DFT results

formula  symmetry  case  method  remark  result  expt.
Ti3Ta3Al2C4  P-3m1, no. 164  (0001)-plane biaxial strain: +2.4%  MACE-MPA-0 (machine-learned potential)  -  energy relative to the unstrained cell 18.56 meV/atom; mean in-plane stress, positive in tension 9.168 GPa  -
SnBi  Pm-3m, no. 221  -  DFT (PBE)  -  volume 30 Å³/atom  -
Cd2ZnCl6  -  free-standing 2D crystal  HSE06 hybrid DFT  -  theoretical band gap 5.8 eV  -
K2Na2OI2  I4/mmm, no. 139  -  SevenNet-l3i5 (machine-learned potential)  -  volume 32 Å³/atom  -
Sc2O3  R3m, no. 160  -  HSE06 hybrid DFT  -  theoretical smallest direct gap 5.277 eV  Sc2O3 (Ia-3): band gap 6.0 eV (approximate)
anatase (TiO2)  -  at p = 3 GPa  rSCAN  -  volume 11 Å³/atom  TiO2 (I41/amd) at ambient pressure: volume 11.17 Å³/atom (diffraction)
Mg3SeTe2  P3m1, no. 156  -  PET-OMAD-S (machine-learned potential)  -  energy of formation -0.9 eV/atom  -
Li2O  Fm-3m  -  DFT (PBE)  without LO-TO splitting  top optical phonon 528 cm-1  highest zone-centre phonon 520 cm⁻¹ (antifluorite, powder, Raman spectroscopy)
TiTaSi4  F222, no. 22  -  r2SCAN meta-GGA  -  longest distance from Si to its first shell of neighbours 3.254 Å  -
Ta2NbWAl12  Pmmm  -  DFT (PBE)  doubtful: it includes the strain energy of another functional's geometry  energy of formation -0.3 eV/atom  -
IrNiSi2  P4mm, no. 99  -  DFT (PBE)  doubtful: it includes the strain energy of another functional's geometry  energy of formation -0.5 eV/atom  -
Ag2HBr  P4/nmm  -  DFT (PBE)  -  energy of formation 0.0 eV/atom  -